We ran HSE06 hybrid DFT on In₂B₃P₂Sb₃ (space group Imm2, no. 44) and found that its volume is 21.9 Å³ per atom.

We ran SevenNet-0 (machine-learned potential) on Y2Ni2Te (space group P-6m2) and found that its lowest optical phonon at the zone centre (negative if imaginary) is 85.54 cm⁻¹.

We ran HSE06 hybrid DFT on Ga2Te2Se (space group I41md) and found that its highest zone-centre vibration of the computed cell is 279.2 cm⁻¹.

We ran vdW-DF-C09 on MnSnS₄ (space group P2/m, no. 10) and found that its magnetic moment is 0.49 μB per atom.

We ran HSE06 hybrid DFT on WN (space group Pm-3m, no. 221) and found that its density of states within about 0.2 eV of the Fermi level is 0.203 states/eV per atom.

When LaIrGe3 (space group I4mm) is calculated with DFT (PBEsol) (remark: without LO-TO splitting), the highest zone-center phonon is 260 cm⁻¹.

We ran BEEF-vdW on In₂Al₄P₃Sb₃ (space group P3m1, no. 156) (-3% biaxial strain in the (11-20) plane) and found that its volume is 26.4 Å³ per atom.

When CuAlCl₄ (space group I-4, no. 82) is calculated with HSE06 hybrid DFT, the theoretical band gap is 4.63 eV. In experiments on CuAlCl4 (P-42c), the optical gap is 4.3 eV (powder, diffuse reflectance edge).

When GaO (space group I4/mmm) is calculated with HSE06 hybrid DFT, the theoretical band gap is 2.83 eV.

When CsNaMoCl6 (space group P312) (-2.4% biaxial strain in the (0001) plane) is calculated with MACE-MPA-0 (machine-learned potential), the energy relative to the unstrained cell is 1.876 meV/atom and the mean in-plane stress, positive in tension is -0.380 GPa.

When Mg₃Cd₂ZnS₆ (space group P3m1, no. 156) is calculated with r2SCAN+D3(BJ)-ATM, the hole mass (harmonic mean over directions) is 0.654 m_e.

When CaNiAlSi2 (space group I-4m2) is calculated with PBEsol+DMFT, the theoretical band gap is 0.00 eV.

We ran DFT (PBEsol) on Mg₆ZnSe₃Te₄ (space group R3m, no. 160) (remark: without LO-TO splitting) and found that its highest zone-center phonon is 314 cm⁻¹.

When ZrAs (space group R3m, no. 160) is calculated with DFT (PBEsol), the resistivity times mean free path, ρλ (in the basal plane) is 43.69 10⁻¹⁶ Ω m² and the resistivity times mean free path, ρλ (along c) is 71.19 10⁻¹⁶ Ω m².

When Y₂CuZnSb₂O₂ (space group P-4m2, no. 115) is calculated with r2SCAN+rVV10, the density of states within about 0.2 eV of the Fermi level is 0.147 states/eV per atom.

When Sc₃In₂GaN₆ (space group P3m1, no. 156) is calculated with DFT (PBEsol), the hole mass (harmonic mean over directions) is 0.688 m_e, the shear modulus (Hill average) is 49.03 GPa, the Young's modulus (Hill average) is 132.1 GPa, the elastic constant C11 is 231.4 GPa and the elastic constant C12 is 124.4 GPa.

We ran mBEEF on NaBiSeTe (space group R3m, no. 160) (remark: doubtful) and found that its hole mass (harmonic mean over directions) is 0.647 m_e.

When Ta5NbN6 (space group P-6) is calculated with DFT-LDA (remark: doubtful), the density of states within about 0.4 eV of the Fermi level is 0.114 states/eV per atom.

When Hf₄SiP (space group I422, no. 97) is calculated with r2SCAN meta-GGA, the formation energy is -0.94 eV per atom.

When CaAs₃ (space group C2/m, no. 12) is calculated with HSE06 hybrid DFT (remark: without LO-TO splitting), the highest zone-center phonon is 261 cm⁻¹.

We ran rVV10 on TeSe₂ (space group C2, no. 5) (-0.8% uniaxial strain along [010]) (remark: doubtful: it relaxed to a cell whose proportions differ from the given one's by over 8%) and found that its theoretical smallest direct gap is 0.386 eV.

When TiNi₆Cd (space group P4/mmm, no. 123) is calculated with r2SCAN+rVV10, the volume is 11.8 Å³ per atom.

When Zn4HfSn3O12 (space group P-1) is calculated with r2SCAN meta-GGA, the electron effective mass is 0.25 electron masses.

We ran evGW0@r2SCAN on ZrSn2S3Se3 (space group P3m1) (+0.75% uniaxial strain along [11-20]) and found that its theoretical band gap is 1.44 eV.